First-principles data

formula	space group	system	measured	functional	remark	highest optical phonon frequency at Γ [cm⁻¹]
BaSrIn2As2	Pm, no. 6	-	-	MACE-MPA-0 (machine-learned potential)	without LO-TO splitting	153
ZnSiN2	P-6m2, no. 187	-	-	r²SCAN+D3(BJ)	without LO-TO splitting	634
RbSn2AsBr2	P-6m2, no. 187	-	-	PBEsol	without LO-TO splitting	158
PtS2	P-3m1, no. 164	ε_biax = -1% in the (0001) plane	PtS2 (P-3m1): highest zone-centre phonon 343 cm⁻¹ (film, Raman)	LDA	without LO-TO splitting	355